First-principles data

Al6 Cu1 Pt1 [P4/mmm], pressure: 6 GPa
functional: DFT (r2SCAN)
volume: 14.2 Å³/atom

SiO2 (silica) [P2_1], +1.5% shear deformation between [100] and [010]
functional: hybrid DFT (HSE06)
computed band gap: 7.40 eV
experimental value: SiO2 (P3221): optical gap = 8.5 eV (the onset of absorption, not the exciton's peak, at 80 K, by optical absorption, on a single crystal)

Li1 Pt5 [P4/mmm]
functional: PET-OMat-S (machine-learned potential)
lowest optical phonon at the zone centre (negative if imaginary): 41.47 cm⁻¹

211 MAX phase Nb2AlC, uniaxially strained by +2.4% along [11-20]
functional: DFT (r2SCAN)
lattice constant a: 3.110 Å
lattice constant c: 13.83 Å
density: 6.356 g/cm³
mean distance to the nearest neighbour: 2.347 Å
shortest distance from C to its first shell of neighbours: 2.175 Å
longest distance from C to its first shell of neighbours: 2.199 Å
experimental value: unstrained Nb2AlC (P63/mmc): a = 3.106 Å (powder, X-ray diffraction), density = 6.44 g/cm³ (ceramic)

Co3 Fe1 Ni4 [Immm]
functional: PET-OMat-S (machine-learned potential)
energy of formation: -0.01 eV/atom

Sn2Nb2O7 [C2/m]
functional: hybrid DFT (HSE06)
computed smallest direct gap: 2.704 eV

Hf1 Mo1 Te6 Zr1 [P3m1]
functional: hybrid DFT (HSE06)
remark: doubtful: it includes the strain energy of another functional's geometry
energy of formation: -0.66 eV/atom

Ga7 N4 P2 Sb1 [R3m]
functional: DFT (r2SCAN)
volume: 16.2 Å³/atom

Al1 As1 P1 Sc1 [Cm]
functional: DFT (PBEsol)
energy of formation: -0.72 eV/atom

V6MnCo [Cmmm], +1.5% biaxial strain in the (010) plane
functional: r2SCAN+rVV10
density of states within about 0.4 eV of the Fermi level: 0.874 states/eV per atom
energy relative to the unstrained cell: 7.582 meV/atom
mean in-plane stress, positive in tension: 6.442 GPa

Ca1 Ir1 Pb2 [Cmcm], (001) biaxial strain, ε = +2%
functional: hybrid DFT (HSE06)
volume: 24.5 Å³/atom

TaCoCu4 [F-43m]
functional: DFT (r2SCAN)
bulk modulus: 206 GPa

Sr2AgHgBi2 [P3m1], +1.5% biaxial strain in the (0001) plane
functional: MACE-MPA-0 (machine-learned potential)
energy relative to the unstrained cell: 1.753 meV/atom
mean in-plane stress, positive in tension: 0.566 GPa

Ag4Y3SbO4S4 [I4mm]
functional: TM
computed band gap: 1.48 eV

C16 F8 I2 [P2_1/c], pressure: 2 GPa
functional: DD-r2SCANH
computed smallest direct gap: 3.680 eV

SrAu2F12 (strontium hexafluoroaurate) [P-4m2]
functional: rev-vdW-DF2
remark: doubtful
hole mass (harmonic mean over directions): 4.211 m_e

cubic perovskite SrVO3
functional: DFT (LDA)
density of states within about 0.2 eV of the Fermi level: 0.304 states/eV per atom

YInOS2 [P4/nmm]
functional: optB88-vdW
hole mass (harmonic mean over directions): 0.666 m_e

Mo4 Nb1 V1 [P2_1/m], (001) biaxial strain, ε = -1.2%
functional: DFT (r2SCAN)
lattice constant a: 2.700 Å
lattice constant b: 4.384 Å
lattice constant c: 15.60 Å
density: 9.491 g/cm³
mean distance to the nearest neighbour: 2.676 Å
shortest distance from Nb to its first shell of neighbours: 2.700 Å

As1 Bi1 In2 [P-4m2]
functional: SevenNet-0+D3(BJ) (machine-learned potential)
remark: without LO-TO splitting
top optical phonon: 191 cm-1

RbAgSiCl6 [P312], at 4 GPa
functional: TASK
median energy of the optical transitions: 11.87 eV

HfCrPd6 [P4/mmm]
functional: WC
net moment: 0.35 μB/atom

C7H4BrNO [P2_1]
functional: DFT (LDA)
remark: doubtful: it includes the strain energy of another functional's geometry
energy of formation: -0.03 eV/atom

TaCu [Pm-3m]
functional: DFT (PBEsol)
reflectance at 589 nm: 57.87 %
refractive index at 589 nm: 2.971
extinction coefficient at 589 nm: 3.526
refractive index at 193 nm: 1.605
extinction coefficient at 193 nm: 2.231

Mg1 O3 Sn2 [Pmn2_1], (001) biaxial strain, ε = +2%
functional: DFT (r2SCAN)
longest distance from Mg to its first shell of neighbours: 1.927 Å
strain normal to the (001) plane: -1.647 %

Al3 Co3 Mo1 Ti1 [P-4m2]
functional: PET-OMat-S (machine-learned potential)
volume: 13.1 Å³/atom

Al1 Co2 Cu2 Ni1 [Imm2], in the unit cell of IrCo2Cu2Al
functional: HSEsol
computed band gap: 0.00 eV

Al6 As1 Ga2 N4 Sb3 [Cm]
functional: PET-OMAD-S (machine-learned potential)
volume: 17.9 Å³/atom

SrTiO3 (strontium titanate) [Imma]
functional: hybrid DFT (HSE06)
median energy of the optical transitions: 7.779 eV

C22H18B2 [P2_1/c], pressure: 2 GPa
functional: r2SCAN0
computed smallest direct gap: 3.639 eV

beta-cristobalite-type germanium dioxide [I-42d]
functional: DFT (PBEsol)
volume: 16.1 Å³/atom
experimental value: GeO2 (P42/mnm): volume = 9.22 Å³/atom (diffraction)

ZrAg3 [P4/nmm]
functional: PET-MAD-S 1.6 (machine-learned potential)
volume: 18.9 Å³/atom